First-principles data

GGA-PBEsol gives a freestanding sheet of CdF2 a conduction band minimum below the vacuum level of 4.9 eV. GGA-PBE predicts that alpha-CsPbCl3 has a computed direct gap Eg,dir of 1.937 eV. GGA-PBE gives rhombohedral AgGaS2 (space group R3m) a computed direct gap Eg,dir of 0.877 eV. Experiment gives AgGaS2 (chalcopyrite, I-42d) a band gap of 2.55 eV. GGA-PBE predicts that cubic RbCu3HfSe4 (space group P-43m) has a computed direct gap Eg,dir of 1.346 eV. PET-OMAD-S (machine-learned potential) predicts that monoclinic PbSiCSn (space group Cm) (under 0.5 GPa pressure) has a V/N of 20 Å^3/atom. GW (G0W0 from PBE) gives galena (PbS) (under uniaxial strain of +2.4% in the [001] direction) a computed direct gap Eg,dir of 0.669 eV. Experimentally, unstrained PbS (rocksalt, Fm-3m) has a smallest direct gap of 0.41 eV (300 K, direct). HSE06@PBE predicts that monoclinic InAlO3 (space group Cm) has a computed direct gap Eg,dir of 3.760 eV. PBE+U predicts that monoclinic Li4Cr3NiO8 (space group C2/m) has a unit-cell parameter a of 10.23 Å, a b of 5.914 Å, a cell length c of 5.099 Å and a cell angle beta (conventional cell) of 109.5 degrees. HSE gives hexagonal-diamond Ge (under uniaxial strain of -1.5% in the [11-20] direction) a computed direct gap Eg,dir of 0.330 eV. Stillinger-Weber (force field) gives Hg2CdSeTe2 (space group I-4m2) a B0 of 45 GPa. GGA-PBE gives a sheet of Ga2SeS (+3% biaxial strain in its plane) (remark: doubtful) a conduction band minimum below the vacuum level of 4.4 eV. GGA-PBEsol gives GeSi13 (space group Cm) (-1.5% biaxial strain in the (001) plane) a V/N of 20 Å^3/atom. GGA-PBEsol predicts that cubic SrTiO3 (space group Pm-3m) (-4.5% uniaxial strain along [111]) has a V/N of 12 Å^3/atom. As measured, unstrained SrTiO3 (Pm-3m) has a volume of 11.91 Å³/atom (diffraction). r²SCAN predicts that rhombohedral RuIr (space group R-3m) has a unit-cell parameter a of 2.700 Å, a cell length c of 13.24 Å, a ρ of 17.48 g cm⁻³, an average nearest-neighbor distance of 2.700 Å, a distance from iridium to the closest atom in its first coordination shell of 2.700 Å and a d_max from Ir to its first coordination shell of 2.702 Å. PBE+D3(BJ) gives 2H β-GaSe (+1% (0001) biaxial strain) a unit-cell parameter a of 3.809 Å, a cell length c of 15.85 Å, a ρ of 4.960 g cm⁻³, an average nearest-neighbor distance of 2.466 Å, a distance from gallium to the closest atom in its first coordination shell of 2.445 Å and a d_max from Ga to its first coordination shell of 2.487 Å. Experimentally, unstrained GaSe (P63/mmc) has a = 3.749, c = 15.907 Å. Experimentally, unstrained GaSe (hexagonal, P63/mmc) has a density of 5.03 g/cm³. GGA-PBE gives orthorhombic WMo (space group Cmmm) a d_max from Mo to its first coordination shell of 2.750 Å. PET-OMat-S (machine-learned potential) gives rhombohedral Pb4SSe2Te (space group R3m) a second-order elastic constant C44 of 35.04 GPa. GGA-PBE predicts that monoclinic AgCd2FeO4 (space group P2/m) has an average DOS within approximately ±0.2 eV of the Fermi level of 0.238 states/eV per atom, a spin polarization around the Fermi energy of 6.65 % and a max. atomic spin moment ms of 3.752 Bohr magnetons. GGA-PBEsol predicts that orthorhombic CuAl2O2S2 (space group Imma) (under uniaxial strain of +0.5% in the [010] direction) has an average DOS within approximately ±0.4 eV of the Fermi level of 0.268 states/eV per atom, a strain energy Es of 0.075 meV atom⁻¹ and a uniaxial stress (+ tensile, − compressive) of 0.527 GPa. GGA-PBE gives YNdO3 (space group P3m1) (at 4 GPa) (remark: doubtful: the run may have ended in a false, metastable or unconverged electronic or spin state) a max. atomic spin moment ms of 2.793 Bohr magnetons. optB88-vdW gives Rh (space group Fm-3m) a V/N of 14 Å^3/atom. Measurements on it find a volume of 13.75 Å³/atom (diffraction). GGA-PBEsol gives ZrGeSi2O8 (space group I-4) (+1.5% biaxial strain in the (001) plane) a V/N of 10 Å^3/atom. PET-OMat-S (machine-learned potential) gives Ag2Ga (space group P-62m) a V/N of 17 Å^3/atom. SevenNet-l3i5 (machine-learned potential) predicts that rhombohedral Al4C3 (space group R-3m) (+3.6% biaxial strain in the (11-20) plane) (remark: without LO-TO splitting) has a highest phonon wavenumber at q = 0 (without LO–TO splitting) of 737 cm⁻¹. Experimentally, unstrained Al4C3 (R-3m) has a highest zone-centre phonon of 864.4 cm⁻¹ (powder, Raman).